When MnTe [Cmc2_1, No. 36] (+2.4% strain along [100], no Poisson relaxation) is calculated with PBE0-1/3, the calculated energy gap is 4.3 eV. When unstrained MnTe (P63/mmc) is measured, the band gap is 1.3 eV (approximate). When Au2ZnSnS4 [I-42m, No. 121] is calculated with PBEsol (remark: without LO-TO splitting), the highest-frequency Γ mode without LO–TO splitting is 313 cm^-1. We ran PBE0 on Rb2ZnGeTe4 [I-42m, No. 121] and found that its lowest zone-centre optic mode frequency (negative when imaginary) is 43.99 cm^-1. We ran r2SCAN on Li3NbO4 [I-42m, No. 121] and found that its me* is 2.72 m₀. We ran r2SCAN on Zn4Te3O [P-43m, No. 215] and found that its ρ is 5.847 g/cm^3, its mean nearest-neighbor separation is 2.289 angstrom, its unit-cell parameter a is 5.724 angstrom and its first-shell ⟨d⟩ at the Zn site is 2.078 angstrom. We ran PBEsol on V2Ru3Zn [P4/mmm, No. 123] (-1.6% strain applied along the [001] axis) (remark: without LO-TO splitting) and found that its highest-frequency Γ mode without LO–TO splitting is 285 cm^-1. When CaSiAs2 [I-42d, No. 122] is calculated with HSE06, the calculated minimum direct band gap is 2.093 eV and the harmonic average of the effective mass of holes over crystal directions is 0.291 m₀. We ran mBEEF on Cs3TaS2Po2 [Fmm2] and found that its me* is 1.01 m₀. When MnCoAl [P4/nmm, No. 129] is calculated with HSE06 (remark: doubtful; without LO-TO splitting), the highest-frequency Γ mode without LO–TO splitting is 296 cm^-1. We ran TM on KYSeS [C2/m, No. 12] and found that its harmonic average of the effective mass of holes over crystal directions is 0.516 m₀ and its mixing enthalpy with respect to P-3m1 KYS2 and P-3m1 KYSe2 is 5.783 meV per atom. We ran optB88-vdW on Al4Pb [I4/m, No. 87] and found that its enthalpy of formation is 0.2 eV/atom. We ran PET-MAD-S 1.6+D3(BJ) (machine-learned potential) on HT-LiCoO2 (+2.4% strain applied along the [1-100] axis) and found that its strain-induced change in total energy is 4.387 meV per atom and its σ (uniaxial, tension positive) is 7.478 GPa. When TiVCSi [P-3m1] is calculated with HSE06 (remark: doubtful: it includes the strain energy of another functional's geometry), the enthalpy of formation is -0.8 eV/atom. When YScCdAg [F-43m] is calculated with PBEsol, the electronic density of states near the Fermi level (within about 0.2 eV) is 1.012 states/eV per atom, the mean carrier speed at the Fermi energy is 3.286 10⁵ m/s, the Hill-averaged shear modulus GH is 25.53 GPa, the Young's modulus (Voigt–Reuss–Hill average) is 68.82 GPa, the C11 is 94.63 GPa and the C12 is 65.83 GPa. When stannite-type Cu2ZnSnSe4 is calculated with r2SCAN+SOC, the volume per atom is 23 Å³/atom. Experimentally, it has a volume of 22.93 Å³/atom (diffraction). When Ga5AlNP5 [Cm, No. 8] is calculated with r2SCAN, the enthalpy of formation is -0.5 eV/atom.